We ran r²SCAN+D4 on S [P3₂21] (biaxial ε∥ = +0.75%, (0001) plane) and found that its hole conductivity effective mass (directional harmonic mean) is 1.518 m0, its strain energy per atom is 0.073 meV atom⁻¹ and its direction-averaged in-plane stress σip (positive for tension) is 0.167 GPa. When PbMg₂ [Fm3̄m] (at 3 GPa) is calculated with r²SCAN+SOC, the atomic volume is 24.8 Å³ per atom. Experiment gives PbMg2 (Fm-3m) at ambient pressure a volume of 26.38 Å³/atom (293 K, diffraction). We ran r²SCAN on Ti₃SrBa₂O₉ [P4/mmm] (under uniaxial strain of -3% in the [100] direction) and found that its unit-cell edge length c is 12.00 Å, its crystallographic density Dx is 5.832 g/cc, its nearest-neighbor distance averaged over all atoms is 2.121 Å, its shortest center-to-vertex distance in the O coordination polyhedron is 1.925 Å, its longest O bond length in the first coordination shell is 2.030 Å and its average lateral strain is 0.817 %. We ran GGA-PBE on ordered Ge₀.₂Si₀.₈C [Cm] (biaxial ε∥ = +4.5%, (100) plane) and found that its calculated Eg is 0.00 eV. We ran HSE on VTa₃S₈ [P3m1] and found that its maximum local spin moment is 1.086 Bohr magnetons. We ran MACE-MPA-0 (machine-learned potential) on CuTa [C2/m] and found that its shear modulus (VRH average) is 38.48 GPa and its Young's modulus (Voigt–Reuss–Hill average) is 107.2 GPa. We ran PBE+D3(BJ) on ordered WS₁.₇₅Se₀.₂₅ [P3m1] (at 1 GPa) and found that its electron effective mass m* is 0.52 m0. When face-centered cubic Ni is calculated with GGA-PBE, the atomic volume is 11.0 Å³ per atom. In experiments on it, the volume is 10.94 Å³/atom (diffraction).